DFT results

With r²SCANh, we obtain for stannite Cu2CdSnS4 (I-42m) (-1% uniaxial strain along [100]) a calculated lowest direct band-gap energy E_dir of 1.040 eV. Measurements on unstrained Cu2CdSnS4 (I-42m) find a band gap of 1.38 eV.

Calculations on Si (P4_2/mnm) with HSE06 yield a photon energy at which the absorption coefficient reaches 10 μm⁻¹ of 2.680 eV, a 589 nm reflectivity of 31.10 %, a refractive index at 589 nm of 3.522, an imaginary refractive index (589 nm) of 0.008, a refractive index at 193 nm of 1.667 and an imaginary refractive index (193 nm) of 2.865. As measured, Si (diamond, Fd-3m) has a refractive index of 3.476 (at 1543 nm, reflectance from nonlinear interferometer visibility).

Calculations on CaCoS2O8 (C2/m) (spins 120° spiral) with LDA+U yield a total magnetic moment per atom of 0.00 μB per atom.

With r2SCAN, we obtain for Ti2SiMoC4 (P3m1) a lattice parameter a of 3.231 Å, a c-axis length of 21.84 Å, a crystal density of 4.504 g/cm3, a mean NN distance of 1.969 Å, a minimum first-shell distance around Mo of 1.947 Å and a longest Mo–neighbour distance in the first coordination sphere of 2.074 Å.

Calculations on HgInTeI (P3m1) with DD-RSH-CAM yield a calculated lowest direct band-gap energy E_dir of 1.715 eV.

Calculations on Sr3Ga2As4 (C2/c) (-0.8% biaxial strain in the (100) plane) with HSE06 yield a volume per atom of 26.8 A^3/atom.

With SevenNet-l3i5 (machine-learned potential), we obtain for Mn3Fe7Co2Pd2 (P4mm) a lowest optical phonon frequency at Γ (imaginary shown as negative) of 43.44 1/cm.

Calculations on ordered Cd0.8Mg0.2S0.2Te0.8 (Cm) with HSE06 yield a calculated electronic band gap of 1.69 eV.

With r2SCAN, we obtain for ordered Zr0.5Ti0.5Pt5P (I4/mmm) a ΔEf of -0.79 eV/atom.

Calculations on Li4CdN2 (C2/m) (-1.2% biaxial strain in the (0001) plane) with LDA yield a reciprocal of the direction-averaged inverse hole effective mass of 1.166 mₑ, an E_strained − E_unstrained of 1.580 meV per atom and a mean in-plane normal stress in the tension-positive convention of -2.029 GPa.

Calculations on PdPt2AgO6 (Cmmm) with r2SCAN yield a 589 nm reflectivity of 34.78 %, a refractive index at 589 nm of 3.351, an imaginary refractive index (589 nm) of 1.273, a refractive index at 193 nm of 1.539 and an imaginary refractive index (193 nm) of 1.600.

Calculations on Sc4FeCo (P4/mmm) with PBEsol yield a crystal density of 4.488 g/cm3, a mean NN distance of 2.641 Å, a lattice parameter a of 3.084 Å, a c-axis length of 11.46 Å and a mean Fe-site bond distance (CN = 8) of 2.633 Å.

With PBEsol, we obtain for YScCu2O2Se2 (P4mm) an average electron effective mass of 2.11 mₑ.

Calculations on Cd7Cu (Fmmm) (on the lattice of Ag7Cu) with r2SCAN yield a D(E) averaged from about 0.2 eV below to about 0.2 eV above EF of 0.311 states/eV per atom.

Calculations on InGa3Al2N6 (R3) (-1% biaxial strain in the (11-20) plane) with r2SCAN yield a reciprocal of the direction-averaged inverse hole effective mass of 0.600 mₑ, an E_strained − E_unstrained of 2.928 meV per atom and a mean in-plane normal stress in the tension-positive convention of -3.841 GPa.

With rev-vdW-DF2, we obtain for W2CrTe4Se2 (P3m1) (spins ferromagnetic) a ΔEf of -0.13 eV/atom.

With HSE06, we obtain for HfPdAg (I4mm) (+1% uniaxial strain along [110], other dimensions held) a calculated electronic band gap of 0.00 eV.

With PBE0, we obtain for ordered chalcopyrite ZnSnP2 (+2% biaxial strain in the (110) plane) a calculated lowest direct band-gap energy E_dir of 1.991 eV. In experiments on unstrained ZnSnP2 (chalcopyrite, I-42d), the band gap is 1.66 eV (at Γ).

Calculations on Ag2Ni (P-3m1) with vdW-DF2 yield a D(E) averaged from about 0.2 eV below to about 0.2 eV above EF of 0.852 states/eV per atom and an average Fermi velocity of 3.725 10⁵ m/s.

Calculations on Mo2AlN (P6_3/mmc) with PBEsol yield a calculated electronic band gap of 0.00 eV.

With r2SCAN, we obtain for Ni4Ru3Al (Pmmm) a ΔEf of -0.05 eV/atom.

Calculations on LuCuO2 (R-3m) (-2.4% uniaxial strain along [1-100], other dimensions held) with PBEsol yield an E_strained − E_unstrained of 5.981 meV per atom and a uniaxial stress σ (positive in tension) of -4.878 GPa.

Calculations on BeSc2SiN4 (I-42m) with PET-OMat-S (machine-learned potential) yield a bulk modulus B0 of 152 GPa.

Calculations on Cr2W5 (C2/m) (-2.4% biaxial strain in the (010) plane) with r2SCAN yield a longest W–neighbour distance in the first coordination sphere of 3.152 Å and a strain component in the direction normal to (010) of 1.922 %.

Calculations on Hg3Cu7 (C2/m) with r2SCAN yield a ΔEf of 0.16 eV/atom.

With PBEsol, we obtain for LaWO4 (Cmmm) a bulk modulus B0 of 173 GPa.

With PBEsol, we obtain for NbRh2 (I4/mmm) a D(E) averaged from about 0.2 eV below to about 0.2 eV above EF of 1.062 states/eV per atom, an average Fermi velocity of 4.507 10⁵ m/s, an arithmetic mean of the Voigt and Reuss shear moduli of 92.27 GPa, a Young's modulus (Voigt–Reuss–Hill average) of 246.3 GPa, a C11 of 408.9 GPa and a C12 of 128.0 GPa.

Calculations on NbMoSi3C5 (P3m1) with PBEsol yield a D(E) averaged from about 0.2 eV below to about 0.2 eV above EF of 0.367 states/eV per atom.

With r2SCAN, we obtain for Mn2CrSi (I4/mmm) (remark: doubtful: it relaxed to a cell whose proportions differ from the given one's by over 8%) a ΔEf of -0.14 eV/atom.

With r2SCAN, we obtain for SrPbSnO4 (Cmcm) a ΔEf of -2.06 eV/atom.

With r2SCAN, we obtain for CaTaO2 (C2/m) a volume per atom of 11.8 A^3/atom.

Calculations on Mg4Nb2O9 (P3) with MACE-MPA-0 (machine-learned potential) yield a lowest optical phonon frequency at Γ (imaginary shown as negative) of 60.09 1/cm.